First-principles data

CsTa(PO4)2 in C2/m; r2SCAN meta-GGA; static relative permittivity: 8.6
KLaO2 in P4/nmm; r2SCAN+rVV10; static relative permittivity: 7.8
PbBi2Po2Te2 in R-3m; r2SCAN+rVV10; static relative permittivity: 123.3
BaHgO2 in R-3m; HSE06 hybrid DFT; static relative permittivity: 8.1
CdGeP2 chalcopyrite; r2SCAN+rVV10; static relative permittivity: 13.0; vs lab value: static permittivity = 12.02 (chalcopyrite)
LiPb2InSe4 in C2/m; r2SCAN+rVV10; static relative permittivity: 46.1
As2Te2S in P2_1/c; r2SCAN+rVV10; static relative permittivity: 15.2
Bi2S3 in P-3m1; r2SCAN+rVV10; static relative permittivity: 50.3; vs lab value: Bi2S3 (Pnma): static permittivity = 100 (single crystal)
Cs3Bi2Cl9 in P-3m1; r2SCAN+rVV10; static relative permittivity: 8.6
K2BC3N3 in Fdd2; r2SCAN+rVV10; static relative permittivity: 5.5
spinel Lu2CdSe4; r2SCAN+rVV10; static relative permittivity: 13.2
Rb2MgSiO4 in I-4; r2SCAN meta-GGA; static relative permittivity: 9.7
Sn(SCN)2 in P-1; r2SCAN+rVV10; static relative permittivity: 14.8
Sc3AsO6 in P-3; r2SCAN+D4; static relative permittivity: 14.0
WAs2Te2 in P3m1; r2SCAN+rVV10; static relative permittivity: 13.4
rock salt BaO; DFT (PBEsol); static relative permittivity: 111.5; vs lab value: static permittivity = 34 (dielectric measurement up to radio frequencies)
BiTeCl in Pnma; r2SCAN+rVV10; static relative permittivity: 29.7
CaBeF4 in I41/amd; r2SCAN+rVV10; static relative permittivity: 5.1
KBiP2Se6 in P2_1; r2SCAN+rVV10; static relative permittivity: 20.3
CuScSe2 in C2/m; r2SCAN meta-GGA; static relative permittivity: 18.4
CsAuSe4 in C2/m; r2SCAN+rVV10; static relative permittivity: 11.3
K2CaBeF6 in Fm-3m; r2SCAN meta-GGA; static relative permittivity: 10.4
Pb3ZrO6 in R3; r2SCAN meta-GGA; static relative permittivity: 66.8
KBaP in P-62m; r2SCAN+rVV10; static relative permittivity: 30.2
CsTa(BO3)2 in R3m; r2SCAN meta-GGA; static relative permittivity: 8.4
BiSeBr in Pnma; r2SCAN+rVV10; static relative permittivity: 33.3
BaHf(PO4)2 in C2/m; r2SCAN meta-GGA; static relative permittivity: 12.3
Pb6O(BO3)3F in Pbcm; r2SCAN meta-GGA; static relative permittivity: 16.8
defect chalcopyrite HgAl2Te4; r2SCAN+rVV10; static relative permittivity: 11.9
Sm2WSiO8 in I-4; r2SCAN meta-GGA; static relative permittivity: 16.2
Cs2BeF4 in Pnma; r2SCAN meta-GGA; static relative permittivity: 6.7
Hg2Zn3(CN)4Cl2 in Cm; r2SCAN+rVV10; static relative permittivity: 5.3